Calculated properties

Within rev-vdW-DF2, a nanosheet of α-germanium monoselenide (2 layers) is found to have a valence band maximum below the vacuum level of 4.70 eV. When GeSe (orthorhombic layered, Pnma) is measured, the ionisation energy is 5.48 eV (XPS).

Within PBE0@PBE, a (001)-oriented surface of monoclinic zirconium oxide (10.4 Å film) is found to have a valence band maximum below the vacuum level of 8.63 eV.

A sheet of Ge2SSe (space group Pm) (2 layers) was studied in rev-vdW-DF2 (remark: doubtful), where its valence band maximum below the vacuum level equals 4.95 eV. Measurements on Ge2SSe (alloy, Pnma) find an ionisation energy of 5.6 eV (XPS).

A (110)-oriented surface of RbInS2 (space group I-42d, tetragonal) (5.2 Å film) was studied in HSE06@PBE, where its valence band maximum below the vacuum level equals 5.58 eV.

The (110) surface of diamond-cubic Ge (space group Fd-3m) (18.3 Å film, hydrogen-capped) was studied in GGA-PBE, where its valence band maximum below the vacuum level equals 4.32 eV.

Within GGA-PBE, the (110) surface of HfSnO4 (space group I41md) (9.6 Å film) is found to have a valence band maximum below the vacuum level of 7.81 eV.

A nanosheet of BiSbSeTe2 was studied in GGA-PBE (remark: doubtful), where its valence band maximum below the vacuum level equals 4.95 eV.

Within r²SCAN, a (110)-oriented surface of thorium(IV) chloride (space group I41/amd, tetragonal) (14.9 Å film) is found to have a valence band maximum below the vacuum level of 8.54 eV.